With DFT (r2SCAN), we obtain for tetragonal La$_3$ReN$_5$ in I4/mcm a V/N of 15.6 Å3/atom. With DFT (r2SCAN), we obtain for triclinic Ag$_3$Ca$_2$F$_{13}$ in P$\bar{1}$ (without spin polarization) a V/N of 15.1 Å3/atom. With DFT (r2SCAN), we obtain for hexagonal PbHgF$_6$ in P$\bar{6}$ a V/N of 13.4 Å3/atom. With DFT (PBE), we obtain for alpha-bismuth(III) oxide in P2$_1$/c a V/N of 17.3 Å3/atom. When it is measured, the volume is 16.47 Å³/atom (diffraction). With r²SCAN+U, we obtain for Mn2In2O7 in Fd-3m a V/N of 10.5 Å3/atom. Calculations on cubic calcium peroxide (CaO$_2$) in Pa$\bar{3}$ with DFT (r2SCAN) yield a V/N of 13.2 Å3/atom. With DFT (r2SCAN), we obtain for tetragonal K$_2$TeI$_4$ in P4/mmm a V/N of 45.8 Å3/atom. Calculations on Ti4ReOs2Pt in I4/mmm with DFT (PBE) yield a V/N of 15.1 Å3/atom. Calculations on orthorhombic La$_2$NiMn$_5$O$_{12}$ in Immm with DFT (r2SCAN) yield a V/N of 10.9 Å3/atom. Calculations on monoclinic Sr$_2$La$_2$Ni$_2$O$_7$ in C2/m with r²SCAN+U yield a V/N of 14.0 Å3/atom. Calculations on PbReO4Cl in Pmn21 with DFT (r2SCAN) yield a V/N of 17.4 Å3/atom. As measured, it has a volume of 17.10 Å³/atom (173 K, diffraction). Calculations on monoclinic AcBi$_2$NiReO$_9$ in P2$_1$ with r²SCAN+U yield a V/N of 13.9 Å3/atom.